Computed values

Calculations on Ag3 In4 (Amm2) with DFT (PBEsol) yield a cell length a of 3.366 Å, a unit-cell parameter b of 4.660 Å and a length of lattice vector c of 18.79 Å.

Calculations on Cl1 Mg2 P1 (P3m1) with DFT (PBE) yield a cell length a of 3.951 Å, a length of lattice vector c of 6.514 Å, a calculated density of 2.169 g/cm^3, a mean NN distance of 2.514 Å and a minimum interatomic distance of 2.456 Å.

With PBE+D3(BJ), we obtain for nitrogen incorporated on the sulfur sublattice (NS) (site 4 of 4) in Mo1 S8 Ta1 W2 (P-6m2) (1 in 24) a cell length a of 3.181 Å, a length of lattice vector c of 24.15 Å, a mean dopant-site bond length (CN = 3) of 2.023 Å and a volume change per atom of -0.378 %.

With DFT (PBEsol), we obtain for a (001)-oriented film of In2 Sn1 (about 7 Å thick ({110} on the underlying tetragonal axes)) a cell length a of 4.354 Å, a unit-cell parameter b of 4.922 Å, a mean NN distance of 3.243 Å and a height difference Δz between the highest and lowest atoms of 4.807 Å.

With DFT-LDA, we obtain for a (001)-oriented film of iron disulphide (about 8 Å thick) a cell length a of 5.287 Å, a unit-cell parameter b of 5.287 Å, a mean NN distance of 2.134 Å and a height difference Δz between the highest and lowest atoms of 6.467 Å.

Calculations on tin incorporated on the niobium sublattice (SnNb) in rock-salt niobium(IV) carbide (6.25% Sn) with DFT (PBE) yield a cell length a of 4.502 Å, a mean dopant-site bond length (CN = 6) of 2.277 Å and a volume change per atom of 1.275 %.

With DFT (PBEsol), we obtain for indium(III) arsenide (P3m1) (under +2% of biaxial strain in the (0001) plane) a cell length a of 4.382 Å and a length of lattice vector c of 6.977 Å.

With DFT (PBEsol), we obtain for manganese incorporated on the copper sublattice (MnCu) in chalcopyrite copper gallium selenide (under -1.6% of biaxial strain in the (001) plane, 1 in 8) a cell length a of 5.486 Å, a length of lattice vector c of 11.47 Å, a mean dopant-site bond length (CN = 4) of 2.423 Å and a volume change per atom of 0.968 %.

With DFT (PBEsol), we obtain for Ag1 Al3 (C2/m) a cell length a of 18.51 Å, a unit-cell parameter b of 2.923 Å, a length of lattice vector c of 4.837 Å, a calculated density of 4.826 g/cm^3, a mean NN distance of 2.747 Å and a lattice parameter β (conventional cell) of 96.69 degrees.

Calculations on As1 Ga3 P1 Sb1 (Imm2) with DFT (PBEsol) yield a cell length a of 4.060 Å, a unit-cell parameter b of 4.061 Å and a length of lattice vector c of 17.18 Å.

Calculations on Hf1 Zr1 (R-3m) with DFT (PBEsol) yield a cell length a of 3.136 Å and a length of lattice vector c of 15.40 Å.

With DFT (PBEsol), we obtain for P substituting for Si (next to 1 Ge and 3 Si) in SiGe (R3m) (under +0.5% of biaxial strain in the (0001) plane ({111} on the underlying cubic axes), 25% P) a cell length a of 7.875 Å, a length of lattice vector c of 9.451 Å, a mean dopant-site bond length (CN = 4) of 2.368 Å and a volume change per atom of -1.382 %.

With DFT (PBEsol), we obtain for clinopyroxene MgGeO3 (C2/c) a cell length a of 9.604 Å, a unit-cell parameter b of 8.935 Å, a length of lattice vector c of 5.172 Å, a calculated density of 4.415 g/cm^3, a mean NN distance of 1.805 Å and a lattice parameter β (conventional cell) of 100.7 degrees. Measurements on it find a = 9.59, b = 8.923, c = 5.155 Å (high clinopyroxene, 40 K, X-ray powder diffraction, on the paper's own axes). Measurements on MgGeO3 (ilmenite, R-3) find a density of 4.97 g/cm³.

Calculations on O10 Sb1 Ta3 (Pmm2) with DFT (PBEsol) yield a cell length a of 3.853 Å, a unit-cell parameter b of 3.854 Å and a length of lattice vector c of 13.03 Å.

Calculations on sulfur incorporated on the nitrogen sublattice (SN) (site 3 of 4) in In1 N6 Sc5 (Cmmm) (1 in 12) with DFT (PBEsol) yield a cell length a of 4.580 Å, a unit-cell parameter b of 13.67 Å, a length of lattice vector c of 4.574 Å, a mean dopant-site bond length (CN = 6) of 2.441 Å and a volume change per atom of 4.315 %.

Calculations on CsNC (Amm2) with r2SCAN meta-GGA yield a cell length a of 4.042 Å, a unit-cell parameter b of 5.804 Å, a length of lattice vector c of 6.547 Å, a calculated density of 3.437 g/cm^3, a mean NN distance of 1.869 Å and a minimum interatomic distance of 1.170 Å. In experiments on CsNC (cubic, Pm-3m), the density is 3.34 g/cm³ (298 K).